Simulation summary

DFT-PBEsol run on orthorhombic Co₃Au₃Sn₂ in Pmm2 finished: D_calc = 13.30 g/cc, average nearest-neighbour interatomic distance = 2.628 angstrom, lattice constant a = 4.415 angstrom, cell parameter along the b axis = 5.761 angstrom, lattice parameter c = 4.935 angstrom, average nearest-neighbor distance at the 12-coordinate Au site = 2.842 angstrom
DFT-PBE run on zinc-blende CdTe in F-43m, -1.2% biaxial strain in the (001) plane finished: D_calc = 5.545 g/cc, average nearest-neighbour interatomic distance = 2.858 angstrom, shortest Cd nearest-neighbour distance = 2.858 angstrom, longest Cd–neighbour distance in the first coordination sphere = 2.858 angstrom, strain along the (001) plane normal = 1.537 %; vs measured: unstrained CdTe (cubic, F-43m): density 5.87 g/cm³ (300 K)
DFT-PBEsol run on tetragonal PaCl₄ (protactinium tetrachloride) in I4₁/amd finished: D_calc = 4.814 g/cc, average nearest-neighbour interatomic distance = 2.659 angstrom, lattice constant a = 8.295 angstrom, lattice parameter c = 7.477 angstrom, avg. 1NN shell distance (Cl site) = 2.659 angstrom; vs measured: density 4.72 g/cm³ (ThCl4 type, body-centred tetragonal, X-ray density, X-ray diffraction), a = 8.377, c = 7.481 Å (diffraction)
DFT-PBEsol run on wurtzite CdSe in P63mc finished: D_calc = 5.624 g/cc, average nearest-neighbour interatomic distance = 2.636 angstrom, lattice constant a = 4.309 angstrom, lattice parameter c = 7.030 angstrom, average nearest-neighbor distance at the 4-coordinate Se site = 2.638 angstrom; vs measured: density 5.66 g/cm³ (cadmoselite, wurtzite type, X-ray density), a = 4.299, c = 7.015 Å (300 K)
rVV10 run on WTi3Se5Te3 in P3m1 finished: D_calc = 6.286 g/cc, average nearest-neighbour interatomic distance = 2.667 angstrom, lattice constant a = 3.563 angstrom, lattice parameter c = 26.55 angstrom, average nearest-neighbor distance at the 6-coordinate Ti site = 2.671 angstrom
DFT-PBE run on fluorite-type nickel disilicide finished: D_calc = 4.710 g/cc, average nearest-neighbour interatomic distance = 2.360 angstrom, lattice constant a = 5.451 angstrom, average nearest-neighbor distance at the 8-coordinate Ni site = 2.360 angstrom; vs measured: density 4.89 g/cm³ (cubic), a = 5.393 Å (CaF2 type)
DFT-PBE run on monoclinic ordered Mg₂BiBr₀.₅Cl₀.₅ in P2/m (remark: doubtful: the cells may differ in a second way, such as a distortion that only some of them made, so their differences needn't come from the stated change) finished: D_calc = 3.855 g/cc, average nearest-neighbour interatomic distance = 2.564 angstrom, lattice constant a = 7.885 angstrom, cell parameter along the b axis = 4.598 angstrom, lattice parameter c = 7.947 angstrom, cell angle beta (conventional cell) = 109.5 deg
DFT-PBEsol run on orthorhombic AgInBi in Imm2 finished: D_calc = 9.954 g/cc, average nearest-neighbour interatomic distance = 3.080 angstrom, lattice constant a = 3.267 angstrom, cell parameter along the b axis = 4.167 angstrom, average nearest-neighbor distance at the 12-coordinate Bi site = 3.286 angstrom
DFT (r2SCAN) run on monoclinic ordered CdSe₀.₅Te₀.₅ in C2 finished: D_calc = 5.603 g/cc, average nearest-neighbour interatomic distance = 2.711 angstrom, lattice constant a = 6.359 angstrom, cell parameter along the b axis = 18.98 angstrom, lattice parameter c = 6.357 angstrom, cell angle beta (conventional cell) = 90.02 deg
DFT (r2SCAN) run on rhombohedral Na₃YCl₆ (sodium yttrium chloride) in R3̄ finished: D_calc = 2.343 g/cc, average nearest-neighbour interatomic distance = 2.675 angstrom, lattice constant a = 6.966 angstrom, lattice parameter c = 18.75 angstrom, d_min(Y–any atom) = 2.642 angstrom; vs measured: a = 6.973, c = 18.684 Å (diffraction structure refinement)
DFT (r2SCAN) run on tetragonal ordered SrZr₀.₅Ti₀.₅O₃ in P4/mmm finished: D_calc = 5.164 g/cc, average nearest-neighbour interatomic distance = 2.143 angstrom, lattice constant a = 4.052 angstrom, lattice parameter c = 8.036 angstrom, average nearest-neighbor distance at the 6-coordinate Zr site = 2.052 angstrom
DFT-PBEsol run on orthorhombic ZnGeN2 in Pna21 finished: D_calc = 6.093 g/cc, average nearest-neighbour interatomic distance = 1.899 angstrom, lattice constant a = 5.444 angstrom, cell parameter along the b axis = 6.409 angstrom, lattice parameter c = 5.187 angstrom, d_min(Zn–any atom) = 2.018 angstrom; vs measured: a = 5.454, b = 6.441, c = 5.194 Å (diffraction, on the paper's own axes)